Computed values

[r2SCAN+D4] Zr₅As₂Te₄ (C2/m) (remark: the magnetic order is undecided): largest atomic magnetic moment = 0.18 Bohr magnetons, saturation magnetization = 0.02 T, absolute spin polarisation at the Fermi level = 10 %, ferromagnetic stabilization energy relative to the lowest competing magnetic order = 3 meV per magnetic atom
[r²SCAN] MgCu4Sn-type GdMgNi₄: largest atomic magnetic moment = 7.10 Bohr magnetons, saturation magnetization = 0.88 T, absolute spin polarisation at the Fermi level = 53 %
[r2SCAN+U] CrSnAsO6 (P312): largest atomic magnetic moment = 2.37 Bohr magnetons, saturation magnetization = 0.00 T, ferromagnetic stabilization energy relative to the lowest competing magnetic order = -7 meV per magnetic atom
[r²SCAN] Co₅Al₃ (Cmmm): largest atomic magnetic moment = 2.22 Bohr magnetons, saturation magnetization = 0.76 T, absolute spin polarisation at the Fermi level = 83 %, ferromagnetic stabilization energy relative to the lowest competing magnetic order = 58 meV per magnetic atom
[r²SCAN] TaMnPt₂ (P4/mmm): largest atomic magnetic moment = 4.07 Bohr magnetons, saturation magnetization = 0.00 T, absolute spin polarisation at the Fermi level = 0.00 %, ferromagnetic stabilization energy relative to the lowest competing magnetic order = -156 meV per magnetic atom
[r²SCAN] GdPt₂In (P6₃/mmc) (remark: the magnetic order is undecided): largest atomic magnetic moment = 7.07 Bohr magnetons, saturation magnetization = 1.03 T, absolute spin polarisation at the Fermi level = 12 %, ferromagnetic stabilization energy relative to the lowest competing magnetic order = 2 meV per magnetic atom
[r²SCAN] CeCo₂As₂ (I4/mmm) (remark: the magnetic order is undecided): largest atomic magnetic moment = 1.19 Bohr magnetons, saturation magnetization = 0.20 T, absolute spin polarisation at the Fermi level = 33 % [measured: saturation moment per atom 0.2 μB (single crystal, 2 K, magnetization against field)]
[r²SCAN] TcCo₅Al₄ (P4/mmm) (remark: the magnetic order is undecided): largest atomic magnetic moment = 1.52 Bohr magnetons, saturation magnetization = 0.42 T, absolute spin polarisation at the Fermi level = 19 %, ferromagnetic stabilization energy relative to the lowest competing magnetic order = 0.0 meV per magnetic atom
[r2SCAN+rVV10] Hg2MnBr6 (P-31m): largest atomic magnetic moment = 4.51 Bohr magnetons, saturation magnetization = 0.00 T, ferromagnetic stabilization energy relative to the lowest competing magnetic order = -2 meV per magnetic atom
[r²SCAN] VFe₁₄Al (Pm3̄m): largest atomic magnetic moment = 2.71 Bohr magnetons, saturation magnetization = 2.02 T, absolute spin polarisation at the Fermi level = 38 %
[r2SCAN+rVV10] zinc chromite (Fd3̄m): largest atomic magnetic moment = 2.40 Bohr magnetons, saturation magnetization = 0.00 T, ferromagnetic stabilization energy relative to the lowest competing magnetic order = -41 meV per magnetic atom
[r²SCAN] TbFe₂B₂ (I4/mmm) (remark: 4f moments left out; the magnetic order is undecided): largest atomic magnetic moment = 1.67 Bohr magnetons, saturation magnetization = 0.56 T, absolute spin polarisation at the Fermi level = 12 %, ferromagnetic stabilization energy relative to the lowest competing magnetic order = 0.0 meV per magnetic atom